Simulation summary

[HSE06 hybrid DFT] Be2GaGeN5Si [Cmc21]: calculated minimum vertical gap between the valence and conduction bands = 4.29 eV, calculated electronic band gap Eg with SOC included = 4.29 eV
[DFT (PBEsol)] AuNNi3 [Pm-3m]: ΔHf = -0.09 eV atom⁻¹
[HSE06 hybrid DFT] CdI2-type GeI2 [P-3m1]: calculated minimum vertical gap between the valence and conduction bands = 2.96 eV, calculated electronic band gap Eg with SOC included = 2.53 eV, crystal density = 4.54 g cm⁻³, ΔE vs. competing phases = -15 meV per atom [lab value: band gap = 2.59 eV (optical measurement)]
[r2SCAN meta-GGA] KSc4Zr4Nb2C9F2 [R-3m]: mean atomic volume = 13.0 Å³ per atom
[HSE06 hybrid DFT] Fe2K3NaO8 [C2/c]: calculated minimum vertical gap between the valence and conduction bands = 3.45 eV
[the study of a defect (r2SCAN, against HSE06's band edges, with one trapped carrier's self-interaction removed)] CN4Si2 [Aea2], F_i defect: defect formation energy (DFE) with EF at the center of the band gap, under defect-favoring growth conditions = 1.28 eV, F_i formation energy (EF at midgap, elemental F reference) = -2.28 eV
[r2SCAN meta-GGA] MgMoO5Zn [C2/m]: shear modulus G = 29 GPa, Young's modulus E = 74 GPa
[r2SCAN meta-GGA] CsCuSSe2Th [Cmcm]: mean atomic volume = 29.6 Å³ per atom
[r2SCAN meta-GGA] O6Ra2TeZn [Fm-3m]: crystal density = 8.67 g cm⁻³, ΔE vs. competing phases = -6 meV per atom, cohesive energy Ec = 4.47 eV atom⁻¹
[r2SCAN meta-GGA] Ba2Nb4O7 [P4/mmm]: shear modulus G = 89 GPa, Young's modulus E = 227 GPa
[r2SCAN meta-GGA] Sn3Y3Zr2 [P63/mcm]: magnetic moment = 0.00 μ_B/atom
[r2SCAN+rVV10] Ti4BN2 [Cmcm]: crystal density = 5.00 g cm⁻³, ΔE vs. competing phases = 24 meV per atom, cohesive energy Ec = 6.57 eV atom⁻¹, density of states at the Fermi energy = 0.36 per eV per atom
[HSE06 hybrid DFT] Po3Y2 [R-3m]: calculated band gap Eg = 1.40 eV
[r2SCAN meta-GGA] CGa7N7Si [R3m]: magnetic moment = 0.00 μ_B/atom
[r2SCAN meta-GGA] Mn2CoAs3 [R-3m], (01-18) surface: work function φ = 4.67 eV
[r2SCAN meta-GGA] Ni3Y [P-4m2]: crystal density = 7.82 g cm⁻³, ΔE vs. competing phases = 64 meV per atom, cohesive energy Ec = 4.80 eV atom⁻¹, density of states at the Fermi energy = 0.86 per eV per atom
[an optimally tuned hybrid (PBE-based)] cubic perovskite O3PaRb: tuned percentage of short-range HF exchange = 23.2 %, mean-square spread of the Wannier orbital chosen for optimal tuning = 1.34 Å²
[r2SCANh] Ge12O36PdSn5 [C2]: calculated band gap Eg = 2.99 eV
[r2SCANh] BaRu2Zn9 [I41/amd]: ΔHf = -0.16 eV atom⁻¹
[r2SCAN+rVV10] Sc4AsS3 [I4/mmm] (remark: 100% if the elements aren't told apart): Wulff area fraction of the main facet family = 66 %
[r2SCAN meta-GGA] CdO3Rh [R-3]: magnetic moment = 0.19 μ_B/atom
[r2SCAN meta-GGA] PdSc4Ge3O14 [R-3m], neutral O vacancy: ΔM_tot per vacancy = 0.00 μB
[r2SCAN+rVV10] PS4Tl3 [Pnma]: shear modulus G = 6 GPa, Young's modulus E = 16 GPa
[HSE06 hybrid DFT] chalcopyrite AlGaN2: calculated band gap Eg = 4.22 eV